DFT results

* Mg$_{3}$Sb$_{2}$ (space group I4$_{1}$/acd), temperature: 300: DFT-r2SCAN highest principal lattice thermal conductivity (LTC) at room temperature from an r2SCAN phonon BTE calculation 2.90 W m-1 K-1, r2SCAN-BTE orientationally averaged lattice thermal conductivity at room temperature in the isotopically pure limit 2.77 W m-1 K-1, r2SCAN BTE 4ph share of heat-carrying phonon scattering at room temperature 7.5 %, phonon MFP at 50% of cumulative κ$_{L}$ at room temperature from the Boltzmann transport equation with r2SCAN 209.9 nm, lattice thermal conductivity along the a axis at room temperature from the Boltzmann transport equation with r2SCAN 2.90 W m-1 K-1, phonon thermal conductivity along b at room temperature from r²SCAN Boltzmann transport calculations 2.90 W m-1 K-1 [observed: Mg3Sb2 (P-3m1): thermal conductivity = 1.55 W/(m K) (single crystal, in the basal plane, steady state below 300 K)]